At the DFT-PBEsol level, AgAl5 [P2/m] (remark: without LO-TO splitting) shows a highest zone-center phonon frequency of 332 cm-1. According to PET-OMAD-S (machine-learned potential), RhO2 [P42/mnm] (remark: without LO-TO splitting) has a highest zone-center phonon frequency of 729 cm-1. According to PBE+D3, B3 zinc monoxide (remark: without LO-TO splitting) has a highest zone-center phonon frequency of 399 cm-1. In the lab, ZnO (P63mc) shows a highest zone-centre phonon of 551.7 cm⁻¹ (single crystal, 10 K, inelastic neutron scattering). According to MACE-MPA-0 (machine-learned potential), TiNbC2 [P-3m1] (remark: without LO-TO splitting) has a highest zone-center phonon frequency of 576 cm-1. According to PET-OMAD-S (machine-learned potential), Sr$_{2}$Si (distrontium silicide) [Pnma] (remark: without LO-TO splitting) has a highest zone-center phonon frequency of 248 cm-1. According to DFT-PBEsol, SrAlSiH [P3m1] (remark: without LO-TO splitting) has a highest zone-center phonon frequency of 1187 cm-1. According to DFT-PBEsol, zinc-blende ZnS [F-43m] (remark: without LO-TO splitting) has a highest zone-center phonon frequency of 277 cm-1. Experimentally, it has a highest zone-centre phonon of 277 cm⁻¹ (Raman scattering at room temperature). According to DFT-PBEsol, KLaS$_{2}$ (potassium lanthanum sulfide) [R$\bar{3}$m] (+4.5% biaxial strain parallel to (0001), zero out-of-plane strain) (remark: without LO-TO splitting) has a highest zone-center phonon frequency of 216 cm-1.